| Crystal | Space group | Method | Remark | Calculated Eg [eV] | expt. |
|---|---|---|---|---|---|
| orthorhombic lead(II) iodide (PbI₂) | Ibam | HSE06+D3 | - | 2.35 | PbI2 (hexagonal, P-3m1): band gap = 2.32 eV (298 K) |
| trigonal AgGaP₂S₆ | P312 | hybrid DFT (HSE06) | - | 2.16 | - |
| trigonal vanadium ditelluride (VTe₂) | P3̄m1 | r2SCAN+rVV10 | - | 0.00 | - |
| monoclinic C₂SF₆ | P2₁/m | DD-r2SCANH | - | 9.66 | - |
| orthorhombic CaMg₂Te₃ | Pnnm | hybrid DFT (HSE06) | - | 2.71 | - |
| RhTa7Nb7ReO40 | Cm | r2SCANh | - | 2.17 | - |
| orthorhombic niobium digermanide (NbGe₂) | Cmcm | DFT (r2SCAN) | - | 0.00 | NbGe2 (P6222): band gap = 0 eV (a metal, no gap) |
| monoclinic ordered Ge₀.₅Si₁.₅WO₇ | P2 | hybrid DFT (HSE06) | - | 4.82 | - |
| RaMo6O12 | C2/m | hybrid DFT (HSE06) | - | 1.32 | - |
| rhombohedral SrNdAlGeO₆ | R3 | hybrid DFT (HSE06) | 4f levels left out | 5.54 | - |
| trigonal PbGe₂O₆ | P3̄1m | hybrid DFT (HSE06) | - | 1.76 | - |
| PdIn | P213 | DFT (r2SCAN) | - | 0.00 | PdIn (B2, Pm-3m): band gap = 0 eV (a metal, no gap) |
| monoclinic Li₃Ag₁₄IBr₁₈ | Cm | r2SCAN+D4 | - | 1.21 | - |
| hexagonal Ti₁₂In₅C₈ | P6̄m2 | DFT (r2SCAN) | - | 0.00 | - |
| cubic YPaO₄ | Fd3̄m | SCAN | - | 3.21 | - |
| tetragonal ordered Sr₀.₅Ca₀.₅HfO₃ | P4₂/nmc | evGW0 | - | 6.88 | - |
| monoclinic Cs₁₂Ag₆Bi₅ICl₃₆ | C2/m | HSEsol | - | 1.82 | - |
| Sn4TeBr6 | R3 | G0W0 with spin-orbit coupling | - | 2.68 | - |
| hexagonal Pd₁₂Cu₃Sn₄ | P6₃/m | DFT (r2SCAN) | - | 0.00 | - |
| TlCuZn12S14 | P1 | r2SCANh | - | 1.78 | - |
| triclinic In₂Ti₄O₉ | P1̄ | hybrid DFT (HSE06) | - | 1.74 | - |
| rhombohedral CaY₃ZnInSe₈ | R3m | r2SCAN+rVV10 | - | 0.42 | - |
| monoclinic CuVO₄ | C2/c | r2SCAN+U | - | 0.55 | - |
| tetragonal CsPt₈Si₈ | I4₁/a | DFT (r2SCAN) | - | 0.00 | - |